Simulation summary

| Formula | Space group | Case | Method | Remark | Result | measured |
|---|---|---|---|---|---|---|
| Mg2ZrO4 | C2/m | neutral Zr vacancy, 42-atom cell, from the pure elements | MACE-MPA-0 (machine-learned potential) | - | formation energy 14.41 eV | - |
| strontium tungstate | C2/c, No. 15 | K<sub>Sr</sub> center, 1 in every 4 substituted | WC | - | total magnetic moment per cell 0.995 μB; maximum site-projected spin moment 0.083 μB | - |
| NiY<sub>2</sub>BaO<sub>5</sub> | Immm, No. 71 | (100) surface plane, t<sub>film</sub> = 5.6 Å | DFT-PBEsol | not the ground state; doubtful: the cells may be in different spin or electronic states, so their differences needn't come from the stated change | mean density of states in a window of roughly ±0.2 eV centred on E<sub>F</sub> 0.228 states/eV per atom; degree of spin polarisation around E<sub>F</sub> -8.09 % | - |
| In<sub>5</sub>CuSe<sub>8</sub> | C2, No. 5 | - | DFT-PBEsol | - | unit-cell parameter a 8.116 Å; unit-cell edge length b 11.51 Å; c 8.119 Å | - |
| Mo<sub>2</sub>SeTe<sub>3</sub> | C2/m, No. 12 | 2D sheet, 2-layer-thick film | vdW-DF-C09 | - | E<sub>vac</sub> − E<sub>VBM</sub> 5.21 eV | - |
| Co3Ni2 | R-3m | (11-20) surface, 3.7 Å film | DFT-r2SCAN | - | surface energy γ 2.55 J/m^2 | - |
| Rh3GeBi2 | Cm | Pb substituting for Bi, 1 in 12 | SG4 | - | mean density of states in a window of roughly ±0.4 eV centred on E<sub>F</sub> 0.543 states/eV per atom | - |
| Zn<sub>6</sub>Hg<sub>3</sub>CdS<sub>10</sub> | Pm, No. 6 | - | DFT (LDA) | doubtful: it includes the strain energy of another functional's geometry | energy of mixing ΔE<sub>mix</sub> (reference states: Hg<sub>2</sub>Zn<sub>3</sub>S<sub>5</sub> and Cd<sub>2</sub>Zn<sub>3</sub>S<sub>5</sub>, both in space group R3m) -1.573 meV atom⁻¹ | - |
| InZn<sub>2</sub>AgSr | Imm2, No. 44 | (100) surface plane, t<sub>film</sub> = 4.3 Å | HISS | - | mean density of states in a window of roughly ±0.2 eV centred on E<sub>F</sub> 0.569 states/eV per atom | - |
| La2Pt4AuSn3 | P-4m2 | neutral Pt vacancy (site 1 of 3), 30-atom cell | DFT-HSE06 | - | mean density of states in a window of roughly ±0.4 eV centred on E<sub>F</sub> 0.458 states/eV per atom | - |
| Al<sub>4</sub>PAs<sub>3</sub> | P3m1, No. 156 | (11-20) surface plane, t<sub>film</sub> = 9.9 Å | r²SCAN+rVV10 | - | EA 3.78 eV | - |
| Sr2Pb4I11Br | Pm | - | rVV10 | - | volumetric mass density 5.344 g/cm3; average nearest-neighbor distance 3.246 Å; unit-cell parameter a 8.052 Å; unit-cell edge length b 4.651 Å; c 20.75 Å; cell angle beta (conventional cell) 97.38 deg | - |
| Sn<sub>2</sub>Ge<sub>6</sub>S<sub>4</sub>TeSe<sub>3</sub> | Cm, No. 8 | - | DFT-r2SCAN | doubtful: it includes the strain energy of another functional's geometry | energy of mixing ΔE<sub>mix</sub> (reference states: SnGe<sub>3</sub>S<sub>2</sub>Se<sub>2</sub> and SnGe<sub>3</sub>S<sub>2</sub>Te<sub>2</sub>, both in space group R3m) 3.510 meV atom⁻¹ | - |
| HgCd<sub>2</sub>Mg<sub>3</sub>S<sub>6</sub> | Cm, No. 8 | V<sub>S</sub><sup>0</sup> center (site 3 of 6), supercell size: 36 atoms, reference: pure elements | DFT (LDA) | doubtful: it includes the strain energy of another functional's geometry | formation energy 3.77 eV | - |
| scandium(III) telluride | P-1, No. 2 | Cu<sub>i</sub><sup>0</sup> center, supercell size: 30 atoms, chemical potential limit: Te-rich | SCAN+rVV10 | doubtful: it includes the strain energy of another functional's geometry | formation energy 0.69 eV | - |
| MgLaZn | P31m | Ga substituting for Zn (next to 6 La and 3 Mg), 1 in 9 | MS0 | doubtful: it includes the strain energy of another functional's geometry | energy of substitution -0.71 eV | - |
| AuPdPt<sub>2</sub>Mg<sub>4</sub> | R-3m, No. 166 | Ag<sub>Pt</sub> center, 1 in every 8 substituted | rev-vdW-DF2 | - | mean density of states in a window of roughly ±0.4 eV centred on E<sub>F</sub> 0.331 states/eV per atom | - |
| GaInNb<sub>4</sub>B<sub>2</sub> | P-6m2, No. 187 | Hg<sub>Ga</sub> center, 1 in every 4 substituted | PET-OMat-S (machine-learned potential) | - | energy of substitution 1.16 eV | - |
| SnPbSr<sub>2</sub>O<sub>6</sub> | P2<sub>1</sub>/c, No. 14 | (010) surface plane, t<sub>film</sub> = 11.8 Å | DFT-PBEsol | - | E<sub>vac</sub> − E<sub>VBM</sub> 6.11 eV | - |
| SrCaSi4 | I-4m2 | (100) surface, 10.8 Å film | DFT (LDA) | doubtful: it includes the strain energy of another functional's geometry | surface energy γ 0.99 J/m^2 | - |
| stannite-type InZn<sub>2</sub>CuS<sub>4</sub> | - | - | DFT-r2SCAN | - | calculated band-gap energy 1.19 eV | - |
| Ca2Y4Ag3 | Amm2 | - | PET-OMat-S (machine-learned potential) | - | mean atomic volume 28.3 A^3/atom | - |
| Fe<sub>8</sub>Si | I4/mmm, No. 139 | (110) surface plane, t<sub>film</sub> = 10.3 Å | rMS-RPBEl | - | net magnetization 2.20 μ_B/atom | - |
| SrZnIn2Sn | I4mm | (100) surface, 7.1 Å film | DFT-HSE06 | doubtful: it includes the strain energy of another functional's geometry | surface energy γ 0.54 J/m^2 | - |
| Cd<sub>2</sub>PbSTe<sub>2</sub> | P3m1, No. 156 | V<sub>Cd</sub><sup>0</sup> center (next to 4 Te), supercell size: 24 atoms, reference: pure elements | r²SCAN+rVV10 | doubtful: it relaxed to a cell whose proportions differ from the given one's by over 8% | formation energy 2.53 eV | - |
| Zr<sub>3</sub>Ge<sub>2</sub> | P4/mbm, No. 127 | - | DFT (LDA) | - | mean density of states in a window of roughly ±0.4 eV centred on E<sub>F</sub> 0.728 states/eV per atom | - |
| VCsP<sub>2</sub>S<sub>7</sub> | C2, No. 5 | Ge<sub>P</sub> center, 1 in every 6 substituted | DFT-r2SCAN | - | total magnetic moment per cell 5 μB; maximum site-projected spin moment 1.784 μB | - |
| Ga<sub>2</sub>CuPd<sub>3</sub> | P4/mmm, No. 123 | (110) surface plane, t<sub>film</sub> = 6.6 Å | DFT-PBEsol | - | work function Φ 4.87 eV | - |
| RhPt4 | R-3m | (10-11) surface, 7.1 Å film | r²SCAN+rVV10+SOC | - | work function Φ 5.59 eV | - |
| GaCo<sub>4</sub>Se<sub>8</sub> | F-43m, No. 216 | (001) surface plane, t<sub>film</sub> = 5.0 Å | DFT-HSE06 | - | calculated band-gap energy 0.00 eV | - |
| dicobalt germanide | Pnma, No. 62 | - | DFT-r2SCAN | - | unit-cell parameter a 4.986 Å; unit-cell edge length b 3.821 Å; c 7.145 Å; volumetric mass density 9.295 g/cm3; average nearest-neighbor distance 2.359 Å; minimum interatomic distance 2.334 Å | a = 5.02, b = 3.82, c = 7.26 Å (orthorhombic Co2Si-type, XRD, on the paper's own axes); Co2Ge (hexagonal, P63/mmc): density 8.91 g/cm³ (theoretical) |
| GaAlSeS | P3m1 | sheet, 4 layers | HSE06+D3 | - | average nearest-neighbor distance 2.385 Å; vertical distance between the top and bottom atoms 29.10 Å; mean interlayer distance 8.140 Å | - |